- Al5CuIrTi (space group P3m1), +1% (0001) biaxial strain: DFT (PBEsol) electronic DOS in a window of about ±0.2 eV centered on the Fermi energy 0.520 states/eV per atom, total energy per atom referenced to zero strain 1.993 meV atom⁻¹, mean biaxial stress (tension positive) 1.895 GPa
- Ga5N4Sb (space group R3m), +0.5% (0001) biaxial strain: rev-vdW-DF2 electronic DOS in a window of about ±0.2 eV centered on the Fermi energy 0.134 states/eV per atom, total energy per atom referenced to zero strain 0.656 meV atom⁻¹, mean biaxial stress (tension positive) 1.505 GPa
- RuTa3 (space group P4/mmm), +1.5% (001) biaxial strain: AM05 electronic DOS in a window of about ±0.2 eV centered on the Fermi energy 0.453 states/eV per atom, average Fermi velocity 5.361 10⁵ m/s
- AlNiMoTa (space group F-43m), -0.75% strain applied along the [001] axis: hybrid DFT (HSE06) electronic DOS in a window of about ±0.2 eV centered on the Fermi energy 0.053 states/eV per atom
- Zr6Ge2N (space group P-31m): DFT (LDA) electronic DOS in a window of about ±0.2 eV centered on the Fermi energy 0.768 states/eV per atom
- Ni2PtCoRu2 (space group P4mm), at the lattice parameters of Fe2CoPtNi2: hybrid DFT (HSE06) electronic DOS in a window of about ±0.2 eV centered on the Fermi energy 0.576 states/eV per atom, spin polarisation near the Fermi level 11.78 %, maximum site-projected spin moment 2.088 Bohr magnetons
- Ni3MnS4 (space group P-43m): vdW-DF-C09 electronic DOS in a window of about ±0.2 eV centered on the Fermi energy 0.627 states/eV per atom, isotropic shear modulus μ (Hill approximation) 27.85 GPa, Hill Young's modulus EH 74.25 GPa, elastic stiffness coefficient c11 139.6 GPa, elastic stiffness coefficient c12 41.18 GPa, elastic stiffness coefficient c44 18.67 GPa
- Pd6InTe (space group P4/mmm), +2% strain applied along the [110] axis: DFT (PBEsol) electronic DOS in a window of about ±0.2 eV centered on the Fermi energy 0.523 states/eV per atom, total energy per atom referenced to zero strain 2.436 meV atom⁻¹, uniaxial stress (tension positive) 2.415 GPa
- Mg2Ni2Al (space group Immm), +2.25% shear strain between [001] and [100]: BEEF-vdW electronic DOS in a window of about ±0.2 eV centered on the Fermi energy 0.456 states/eV per atom, total energy per atom referenced to zero strain 0.992 meV atom⁻¹, shear stress component 0.917 GPa
- CrB (space group Cmcm): r2SCAN-L electronic DOS in a window of about ±0.2 eV centered on the Fermi energy 0.657 states/eV per atom, average Fermi velocity 3.348 10⁵ m/s
- K3O4F (space group I4/mmm): DFT (PBEsol) electronic DOS in a window of about ±0.2 eV centered on the Fermi energy 1.210 states/eV per atom
- BiSnInAg3 (space group R3), under +3% shear between [0001] and [1-100]: DFT (PBEsol) electronic DOS in a window of about ±0.2 eV centered on the Fermi energy 0.361 states/eV per atom
- NbTl2Br4I2 (space group I4/mmm): SOGGA electronic DOS in a window of about ±0.2 eV centered on the Fermi energy 0.816 states/eV per atom
- Ga5As2Sb3 (space group R3m), +1.5% (0001) biaxial strain: DFT (r2SCAN) electronic DOS in a window of about ±0.2 eV centered on the Fermi energy 0.029 states/eV per atom, total energy per atom referenced to zero strain 4.594 meV atom⁻¹, mean biaxial stress (tension positive) 1.891 GPa
- AlIn4Ca5 (space group P4/mmm), at the lattice parameters of Ca5Mg4Al: r2SCAN-L electronic DOS in a window of about ±0.2 eV centered on the Fermi energy 0.465 states/eV per atom
- A15 SnV3: hybrid DFT (HSE06) electronic DOS in a window of about ±0.2 eV centered on the Fermi energy 0.786 states/eV per atom
- Zr2Si (space group I4/mcm), +0.75% uniaxial strain along [001]: DFT (r2SCAN) electronic DOS in a window of about ±0.2 eV centered on the Fermi energy 0.485 states/eV per atom, total energy per atom referenced to zero strain 0.751 meV atom⁻¹, uniaxial stress (tension positive) 1.599 GPa
- FeUS3 (space group Cmcm), +0.8% strain applied along the [001] axis: DFT (LDA) electronic DOS in a window of about ±0.2 eV centered on the Fermi energy 1.372 states/eV per atom, spin polarisation near the Fermi level 85.24 %, maximum site-projected spin moment 1.562 Bohr magnetons, total energy per atom referenced to zero strain 0.422 meV atom⁻¹, uniaxial stress (tension positive) 0.963 GPa
- NbVZrSb (space group I4/mmm): HISS electronic DOS in a window of about ±0.2 eV centered on the Fermi energy 0.388 states/eV per atom
- IrRu3Zr2Si2Ge (space group Amm2): BEEF-vdW electronic DOS in a window of about ±0.2 eV centered on the Fermi energy 0.542 states/eV per atom
- UGe2 (space group Cmmm), biaxially strained by +4.5% in the (100) plane, cell otherwise fixed: DFT (LDA) electronic DOS in a window of about ±0.2 eV centered on the Fermi energy 1.986 states/eV per atom, spin polarisation near the Fermi level 63.84 %, maximum site-projected spin moment 1.478 Bohr magnetons, total energy per atom referenced to zero strain 48.76 meV atom⁻¹, mean biaxial stress (tension positive) 8.194 GPa; vs measured: unstrained UGe2 (orthorhombic, Cmmm): ordered moment = 1.4 μB (for U, quoted from earlier experiment)
- CdNi2Sc3 (space group P4/mmm): DFT (PBEsol) electronic DOS in a window of about ±0.2 eV centered on the Fermi energy 0.749 states/eV per atom, isotropic shear modulus μ (Hill approximation) 35.95 GPa, Hill Young's modulus EH 96.00 GPa, elastic stiffness coefficient c13 82.13 GPa, elastic stiffness coefficient c33 115.0 GPa, elastic stiffness coefficient c44 54.06 GPa
- Al4CoCr3 (space group P4/mmm): DFT (r2SCAN) electronic DOS in a window of about ±0.2 eV centered on the Fermi energy 0.370 states/eV per atom, spin polarisation near the Fermi level -47.26 %, maximum site-projected spin moment 2.926 Bohr magnetons
- ZnRu4Hf3 (space group R-3m), +3% (0001) biaxial strain: r2SCAN+D3(BJ)-ATM electronic DOS in a window of about ±0.2 eV centered on the Fermi energy 0.425 states/eV per atom, total energy per atom referenced to zero strain 30.00 meV atom⁻¹, mean biaxial stress (tension positive) 9.857 GPa
- ε-TaN (space group P-62m): DFT (LDA) electronic DOS in a window of about ±0.2 eV centered on the Fermi energy 0.103 states/eV per atom
- SnTi2S3Se3 (space group P3m1): DFT (LDA) electronic DOS in a window of about ±0.2 eV centered on the Fermi energy 0.197 states/eV per atom
- La2Mg2Sb2C (space group I4/mmm): DFT (LDA) electronic DOS in a window of about ±0.2 eV centered on the Fermi energy 0.228 states/eV per atom
- Os4Sr2GeP3 (space group Amm2), P = 9 GPa: DFT (PBEsol) electronic DOS in a window of about ±0.2 eV centered on the Fermi energy 0.380 states/eV per atom
- Au2Ba3P4 (space group C2/m): DFT (PBEsol) (remark: doubtful) electronic DOS in a window of about ±0.2 eV centered on the Fermi energy 0.353 states/eV per atom
- Zn5RuSc (space group P4/mmm), +1.2% (001) biaxial strain: hybrid DFT (HSE06) electronic DOS in a window of about ±0.2 eV centered on the Fermi energy 0.520 states/eV per atom, total energy per atom referenced to zero strain 1.366 meV atom⁻¹, mean biaxial stress (tension positive) 1.041 GPa
- SnCrSrCaO6 (space group F-43m): GAM electronic DOS in a window of about ±0.2 eV centered on the Fermi energy 0.442 states/eV per atom, spin polarisation near the Fermi level 100 %, maximum site-projected spin moment 2.216 Bohr magnetons
- Zr4Ga2S (space group C2/m): DFT (r2SCAN) electronic DOS in a window of about ±0.2 eV centered on the Fermi energy 0.676 states/eV per atom